Calculated properties

Crystal, Space group, System, Method, Remark, Result, expt.
(10-10)-oriented WN surface, P63mc, 7.5 Å thin film, PBEsol, "doubtful: the cells may differ in a second way, such as a distortion that only some of them made, so their differences needn't come from the stated change", surface energy 1.63 J/m², -
NiAs-type MnSb, P63/mmc, -, r2SCAN, -, net magnetic moment 1.76 μB per atom, saturation moment per atom = 1.75 μB
HfGeO4, I41/a, "(001) surface, 5.3 Å film", revPBE, -, electron affinity 3.89 eV, -
(111)-oriented L12 Ni3Fe surface, Pm-3m, 6.1 Å thin film, vdW-DF-C09, -, net magnetic moment 1.26 μB per atom, -
(11-20)-oriented TiTaC2 surface, R-3m, 7.7 Å thin film, PBEsol, -, surface energy 3.84 J/m², -
(10-10)-oriented hcp Sr surface, P63/mmc, 14.5 Å thin film, LDA (VWN), doubtful: it includes the strain energy of another functional's geometry, surface energy 0.39 J/m², -
Au3In, Pmmn, "(100) surface, 9.4 Å film", SevenNet-0 (machine-learned potential), -, surface energy 0.35 J/m², -
PbSnBr4, C2/m, "two-dimensional crystal, 1L nanosheet", HSE06@PBE, -, theoretical smallest direct gap 3.487 eV, -
ordered Hf0.5Ti0.5N, P-6m2, -, LDA, -, density of states within about 0.4 eV of the Fermi level 0.274 states/eV per atom, -
TaSiC2, R3m, -, PBEsol, -, volume 12.2 Å³ per atom, -
WMoS2Se2, P-6m2, "Mo-site Sc, substituted fraction x = 1/4", PBE+D3(BJ), -, lattice constant a 3.275 Å; lattice constant c 12.19 Å; mean distance from the doped site to its 6 nearest neighbours 2.501 Å; change in volume per atom 1.880 %, -
GaAl5P2As4, Cm, -, HSE06@PBE, -, theoretical widest gap near the Fermi level 2.067 eV; theoretical gap between filled and empty levels 2.067 eV, -